With PBEsol, we obtain for LiNbO3-type zinc metagermanate a calculated band gap of 1.64 eV.

With PBEsol, we obtain for zinc-blende ZnSe (F-43m) a calculated band gap of 1.25 eV. As measured, it has a band gap of 2.67 eV (cubic, 300 K).

With PBE+D3(BJ), we obtain for ordered Mg₀.₅Zn₀.₅GeO₃ (R3) (uniaxial [11-20] strain of -0.8%) a calculated band gap of 2.67 eV.

With r2SCAN+rVV10, we obtain for antiperovskite Ca₃PbO (remark: doubtful: the gap is so narrow that the bands may be crossed or inverted) a calculated band gap of 0.11 eV.

Calculations on LiHTa₂O₆ (R3) with vdW-DF yield a calculated band gap of 3.50 eV.

With r2SCAN, we obtain for TiTaN (Cmmm) (constrained to the TiMoN lattice) a calculated band gap of 0.00 eV.

Calculations on ordered HfSSe₀.₅Te₀.₅ (Cm) (shear strain of +1.5% between the [010] and [100] directions) with r2SCAN+D3(BJ) yield a calculated band gap of 0.00 eV.

Calculations on aluminum nitride (uniaxial [0001] strain of -1%) with HSE03 yield a calculated band gap of 5.28 eV. Experimentally, unstrained AlN (P63mc) has a band gap of 6.1 eV.

With TPSS, we obtain for tungsten phosphide (P-6m2) (+1.5% biaxial strain parallel to (0001)) a calculated band gap of 0.00 eV. Experimentally, unstrained WP (Pnma) has a band gap of 0 eV (a metal, no gap).

Calculations on HfSnO4 (Cmmm) (at 8 GPa) with HSE06@PBE yield a calculated band gap of 4.49 eV.

Calculations on In₂AlN₃ (Imm2) with WC yield a calculated band gap of 0.53 eV.

With HSE03, we obtain for MgScSe2I (I-4m2) (at 6 GPa) a calculated band gap of 2.48 eV.